Calculated properties

When BeZn2STe2 (space group P63mc) ((11-20) plane strained biaxially by -3%) is calculated with PET-OMAD-S (machine-learned potential) (remark: without LO-TO splitting), the highest phonon wavenumber at q = 0 (without LO–TO splitting) is 596 cm^-1. When MgHgBe2Te4 (space group P3m1) is calculated with PBEsol, the elastic tensor component C13 is 29.17 GPa, the elastic tensor component C33 is 108.2 GPa, the elastic tensor component C44 is 9.29 GPa, the ν_H is 0.341, the longitudinal wave velocity of the polycrystalline aggregate is 3.447 km s⁻¹ and the polycrystalline transverse sound velocity is 1.691 km s⁻¹. When IrPTe (space group P213) is calculated with mBJ+SOC, the calculated bandgap is 1.2 eV. We ran PBEsol on CaMg5Se6 (space group C2/m) ((100) plane strained biaxially by -0.5%) (remark: without LO-TO splitting) and found that its highest phonon wavenumber at q = 0 (without LO–TO splitting) is 316 cm^-1. When W5Mo4 (space group I4/mmm) (-2% biaxial strain in the (100) plane) is calculated with EAM (force field), the lowest zone-center optical phonon frequency (negative if imaginary) is 115.1 cm^-1. When BaScSe2 (space group R-3m) is calculated with r2SCAN, the (ρλ)_ab is 18.21 10⁻¹⁶ Ω m². We ran r2SCAN0 on MgZn2S3 (space group I-4m2) (+1.5% shear strain between [001] and [110]) and found that its calculated bandgap is 4.6 eV. We ran OFR2 on Pt4PdAu (space group P2/m) and found that its calculated bandgap is 0.0 eV. We ran PBEsol on antifluorite dipotassium monoxide and found that its V/N is 21 A^3/atom. Measurements on K2O (Fm-3m) find a volume of 22.22 Å³/atom (diffraction). When GaAl2BSb4 (space group Pmm2) is calculated with PET-OMat-S (machine-learned potential), the Θ_D (elastic) is 285.2 K. When AgHg2InSe2S2 (space group Cm) is calculated with PBEsol, the bulk modulus is 49 GPa. We ran HISS on Cd3HgS2Se2 (space group R3m) and found that its Θ_D (elastic) is 199.3 K. When L12 Ni3Sn ((001) plane strained biaxially by +1.5%) is calculated with PET-MAD-S 1.6 (machine-learned potential), the ΔE vs. the undeformed cell is 4.063 meV per atom and the mean in-plane stress (negative in compression) is 3.318 GPa. When LaAu2Sn2 (space group I4/mmm) (constrained to the LaAu2Ge2 lattice) is calculated with MACE-MPA-0 (machine-learned potential) (remark: without LO-TO splitting), the highest phonon wavenumber at q = 0 (without LO–TO splitting) is 266 cm^-1. We ran PBEsol on MgCdSc8Zr2 (space group I4/mmm) and found that its E_f is 0.0 eV/atom. When H4GeNCl3 (space group R3) (under 1 GPa pressure) is calculated with r2SCAN+D3(BJ), the lowest zone-center optical phonon frequency (negative if imaginary) is 48.02 cm^-1.